Simulation summary

r2SCAN meta-GGA gives Mn₆C₂O [P4̄2₁m, tetragonal] a volume per atom of 11.2 Å³ per atom.
HSE06 hybrid DFT gives D019 V₃Sn a volume per atom of 15.2 Å³ per atom. As measured, V3Sn (P63/mmc) has a volume of 15.99 Å³/atom (diffraction).
PET-OMat-S (machine-learned potential) gives Ti₆Co₅Ir [Immm, orthorhombic] (-2% [010] uniaxial strain) a volume per atom of 13.6 Å³ per atom.
rigid-ion Morse (force field) predicts that beta-Al2TiO5 [Cmcm] (-2.4% biaxial strain in the (001) plane) (remark: doubtful: it relaxed to a cell whose proportions differ from the given one's by over 8%) has a volume per atom of 10.0 Å³ per atom.
r2SCAN meta-GGA predicts that Ti₂Nb₄Mo₈AlAg [C2/m, monoclinic] (-0.8% [100] uniaxial strain) has a volume per atom of 16.2 Å³ per atom.
PET-OMat-S (machine-learned potential) predicts that HfTi₂Pt₄Sb₄ [Fmm2, orthorhombic] has a volume per atom of 22.3 Å³ per atom.
DFT (PBE) predicts that Nb₂CrPt₉ [P6₃/mmc, hexagonal] has a volume per atom of 15.8 Å³ per atom.
PET-OMat-S (machine-learned potential) predicts that ScCrMo₄ [C2/m, monoclinic] has a volume per atom of 15.7 Å³ per atom.
rev-vdW-DF2 gives Rh₂In₂Sn [P3̄m1, trigonal] a volume per atom of 19.3 Å³ per atom.
DFT-LDA gives PuGa [I4/mmm] (remark: doubtful: it relaxed to a cell whose proportions differ from the given one's by over 8%) a volume per atom of 18.6 Å³ per atom.
r2SCAN+D3(BJ) predicts that C₂₆H₂₀N₂O₄Se₄ [C2/c, monoclinic] has a volume per atom of 11.1 Å³ per atom.
r2SCAN+D3(BJ) gives C₂₆H₁₂Se₈ [P1̄, triclinic] a volume per atom of 13.6 Å³ per atom.
DFT-LDA predicts that Hg3ZnTe4 [R3m] has a volume per atom of 32.2 Å³ per atom.
r2SCAN+rVV10 gives VNi₂ [I4/mmm, tetragonal] a volume per atom of 11.2 Å³ per atom. Experimentally, VNi2 (Immm) has a volume of 11.57 Å³/atom (diffraction).
r2SCAN meta-GGA gives Pd7Tl [Fm-3m] a volume per atom of 15.7 Å³ per atom.
DFT (PBEsol) gives AgZn₅ [Cmmm, orthorhombic] (-1.2% biaxial strain parallel to (001)) a volume per atom of 14.2 Å³ per atom.
MACE-MPA-0 (machine-learned potential) gives Y₂ScGaN₄ [Fmmm, orthorhombic] a volume per atom of 12.8 Å³ per atom.
r2SCAN meta-GGA predicts that MnIrZn₄ [C2/m, monoclinic] (+1.5% [100] uniaxial strain) has a volume per atom of 13.8 Å³ per atom.
DFT (PBEsol) predicts that RbKAuAs [P2₁/m, monoclinic] has a volume per atom of 30.3 Å³ per atom.
MACE-MPA-0 (machine-learned potential) gives SrV₂MoO₈ [C2/m, monoclinic] (-0.75% biaxial strain parallel to (010)) a volume per atom of 15.7 Å³ per atom.
r2SCAN+D3(BJ) predicts that C₉H₇N₃OSe [P1̄, triclinic] has a volume per atom of 10.6 Å³ per atom.
optB88-vdW gives HfZr₂TaSe₈ [P2/m, monoclinic] (+2.4% [100] uniaxial strain) a volume per atom of 25.3 Å³ per atom.
HSE06+D3(BJ) predicts that C₂₀H₂₀F₆O₄PS₁₂ [P1̄, triclinic] (at p = 1.5 GPa) has a volume per atom of 10.7 Å³ per atom. As measured, C20H20F6O4PS12 (P-1) at ambient pressure has a volume of 12.20 Å³/atom (293 K, diffraction).
rVV10 predicts that Ga2SeTe2 [R-3m] has a volume per atom of 26.4 Å³ per atom.
DFT (PBEsol) predicts that BaSrNb₄O₁₂ [P2/m, monoclinic] has a volume per atom of 13.4 Å³ per atom.
r2SCAN meta-GGA gives In4AlP4Sb [Imm2] (-3% biaxial strain in the (001) plane) a volume per atom of 25.5 Å³ per atom.
r2SCAN+D3(BJ) predicts that CH₇N₇O₄ [Pc, monoclinic] (at p = 3 GPa) has a volume per atom of 7.9 Å³ per atom. In the lab, CH7N7O4 (Pc) at ambient pressure shows a volume of 9.59 Å³/atom (293 K, diffraction).
PET-OMat-S (machine-learned potential) gives In₂Al₅As₄P₃ [R3m, rhombohedral] a volume per atom of 23.9 Å³ per atom.
MACE-MPA-0 (machine-learned potential) gives Ga₄SbAs₃ [Cm, monoclinic] (+3% [001] uniaxial strain) a volume per atom of 25.6 Å³ per atom.
r2SCAN+D3(BJ)-ATM gives Zn5Ir6Al [Immm] (-1% uniaxial strain along [100]) a volume per atom of 13.4 Å³ per atom.
r2SCAN meta-GGA predicts that 33R-SiC (at p = 8 GPa) has a volume per atom of 10.0 Å³ per atom. When SiC (P3m1) at ambient pressure is measured, the volume is 10.33 Å³/atom (diffraction).
HISS gives Ca2NiAu3Ga4 [P-4m2] (+2.4% biaxial strain in the (100) plane) a volume per atom of 19.8 Å³ per atom.